Benchmark for inverse perovskite Sc3InC

Lattice constant a. Calculations give 4.557 Å with PBE, 4.55 Å with r2SCAN and 4.506 Å with PBEsol. In the lab it is 4.54 Å (powder).